Simulation summary

Formula, Symmetry, Case, Functional, Remark, Result, lab value
Au1 Ba2 Pt1, Amm2, -, HSE06, -, calculated energy gap 0.0 eV, -
Ag2 Al1 B1 Se1 Te3, P1, -, DD-r2SCANH, -, calculated energy gap 2.2 eV, -
C2 In1 Mg1 Zr4, P-6m2, -, AM05, -, "near-Fermi-level density of states (DOS, window half-width ≈ 0.2 eV) 0.602 states/eV per atom", -
ordered In0.5Al0.5P0.75Sb0.25, Pmm2, -, GFN1-xTB (tight binding), without LO-TO splitting, highest-frequency Γ mode without LO–TO splitting 415 cm^-1, -
Al2 Bi1 La1 O6, R3, -, CAM-B3LYP+SOC, -, softest optical mode frequency at q = 0 (negative if unstable) 57.20 cm^-1, -
vaterite CaCO3 (Ama2 model), -, -, r2SCAN, -, volume 12 A^3/atom, volume = 12.22 Å³/atom (diffraction)
Cl6 Fr2 In1 Tl1, Fm-3m, -, r2SCAN, without LO-TO splitting, highest-frequency Γ mode without LO–TO splitting 281 cm^-1, -
Ac1 Al1 O4 Sr1, I4mm, -, HLE16, -, conduction-band effective mass 0.83 m0, -
TiV2CN2, P3m1, on the lattice of TiW2CN2, AM05, -, magnetic moment per atom 0.1 μB per atom, -
Sc1 Te1, P63/mmc, at p = 4.5 GPa, HLE17, -, "near-Fermi-level density of states (DOS, window half-width ≈ 0.2 eV) 0.707 states/eV per atom", -
Al1 Fe1 La2 O6, I4/m, biaxially strained by +3% in the (001) plane, SevenNet-0 (machine-learned potential), not the ground state, volume 12 A^3/atom, -
LaCu2InO4, P-3m1, -1.5% biaxial strain in the (0001) plane, r2SCAN, without LO-TO splitting, highest-frequency Γ mode without LO–TO splitting 711 cm^-1, -
As2 Hg3 In3 P1 Se3, Cm, biaxially strained by +4.5% in the (010) plane, r2SCAN, without LO-TO splitting, highest-frequency Γ mode without LO–TO splitting 297 cm^-1, -
Ge1 O4 Sr2, Ama2, -, HSE06, -, calculated energy gap 5.0 eV, -
Cu4 Mg1 Ti1, Cmmm, -, HSE06, -, E_f -0.1 eV/atom, -
Pt1 Ti3, Pm-3n, at p = 3 GPa, PBEsol, without LO-TO splitting, highest-frequency Γ mode without LO–TO splitting 319 cm^-1, -
Ga1 Ni1 Ti1, P-62m, biaxially strained by -0.5% in the (10-10) plane, HSE06, -, volume 14 A^3/atom, unstrained Ga1 Ni1 Ti1 (P-62m): volume = 14.08 Å³/atom (diffraction)
ordered CuScS1.5Te0.5, C2, -, HISS, -, volume 20 A^3/atom, -
C1 Ge1 Si6, R3m, uniaxial strain ε = +0.8% along [1-100], GFN1-xTB (tight binding), -, calculated energy gap 0.0 eV, -
ordered In0.75Ga0.25, I4/mmm, -, r2SCAN, -, D_calc 7.102 g cm⁻³; average distance from each atom to its closest neighbor 3.141 Å; lattice parameter a 4.442 Å; c-axis length 9.816 Å; mean bond length between the Ga site and its 12 nearest neighbours 3.253 Å, -
Al1 Cd1 La2, P4/mmm, at the lattice parameters of La2InCd, PBEsol+SOC, -, "near-Fermi-level density of states (DOS, window half-width ≈ 0.2 eV) 0.953 states/eV per atom; mean Fermi velocity ⟨vF⟩ 2.453 10⁵ m/s", -
perovskite BiInO3, Pna21, -, r2SCAN, -, lattice parameter a 5.965 Å; lattice parameter b 5.625 Å; c-axis length 8.434 Å; D_calc 8.727 g cm⁻³; average distance from each atom to its closest neighbor 2.157 Å; shortest In–neighbor distance in the first coordination shell 2.140 Å, "a = 5.955, b = 5.602, c = 8.386 Å (diffraction, on the paper's own axes)"
BeZnS2, P3m1, -, rSCAN, -, calculated lowest direct band-gap energy E_dir 3.737 eV, -
Mg1 N1 Y3, Pm-3m, -, LDA, -, bulk modulus B 83 GPa, -